Calculated properties

MACE-MPA-0 (machine-learned potential) run on CsH2AsO4 (cesium dihydrogen arsenate) (space group P21/m), -0.5% uniaxial strain parallel to [100] finished: volume = 16.6 Å³/atom; vs expt.: unstrained CsH2AsO4 (Fdd2): volume 15.72 Å³/atom (diffraction)